DFT results

Crystal; Symmetry; Case; Theory; Remark; Calculated VBM–CBM gap [eV]; experiment
HfRhAs; P-62m, #189; -; HSE; -; 0.00; -
TiIrGe (001) surface; Pnma, #62; film 7.3 angstroms in thickness; HSE; -; 0.00; bulk TiIrGe (Pnma): band gap 0 eV (a metal, no gap)
YSO (110) surface; Cmce, #64; film 7.7 angstroms in thickness; HISS+SOC; -; 3.54; -
CaIn2Ge2; P-3m1; (11-20) surface, 4.4 Å film; HSE; -; 0.74; -
ScHfN2; P4/mmm; (110) surface, 11.2 Å film; r2SCAN+D3(BJ)+SOC; -; 0.00; -
Sn3Ge4C (11-20) surface; P3m1, #156; film 8.1 angstroms in thickness; WC; -; 0.00; -
Hf2ZrTi3Sn3; Amm2; -; MS-B86bl; -; 0.00; -
W2O3I2Br2; P1, #1; -; HSE; -; 0.00; -
Ta3Ag; Pm-3n, #223; -; BEEF-vdW; -; 0.00; -
PtAg (110) surface; P4/nmm, #129; film 5.9 angstroms in thickness; HSE; -; 0.00; -
SrHOCl (11-20) surface; P63mc, #186; film 8.2 angstroms in thickness; HISS; -; 6.50; -
B2 CsH (110) surface; -; film 13.1 angstroms in thickness; WC; doubtful: the pseudopotential, basis or grid may have caused an error; 2.34; CsH (Fm-3m): band gap 4.4 eV (at zero pressure)
BaNCOI; Pnma, #62; -; r²SCAN; -; 5.09; -
Sc8Ir2Cu3AuIn2; Pm, #6; -; HISS+SOC; -; 0.00; -
Cr2Rh5; -; slab cut parallel to the (001) plane, t_film ≈ 10 Å, surface ∥ parent {11-23}_hex; GGA-PBEsol; -; 0.00; -
GaGe2Sb; I-42d; (110) surface, 4.2 Å film; GGA-PBEsol; -; 0.00; -